formula  symmetry  theory  remark  formation energy [eV atom⁻¹]  experiment
cubic Ga4PN3  P-43m  r2SCAN meta-GGA  -  -0.42  -
monoclinic Au3TlS2  C2/m  DFT (PBE)  -  -0.06  -
Sn2Si2SO7  Cm  DFT-LDA  doubtful: it includes the strain energy of another functional's geometry  -2.08  -
ilmenite-type lithium tantalate  R-3  DFT-LDA  doubtful: it includes the strain energy of another functional's geometry  -2.97  LiTaO3 (rhombohedral, R3c): formation enthalpy -1416 kJ/mol (powder, 298 K, oxide melt solution calorimetry with thermochemical cycle)
monoclinic VTaO5  Pm  r2SCAN meta-GGA  doubtful: it includes the strain energy of another functional's geometry  -2.69  -
orthorhombic Ga6Mn2Ta2Hf  Pmmn  DFT (PBE)  -  -0.23  -
hexagonal InTi  P-6m2  r2SCAN meta-GGA  doubtful  -0.12  -
CoNi3Cu2Sn6  P-3m1  DFT-LDA  -  -0.22  -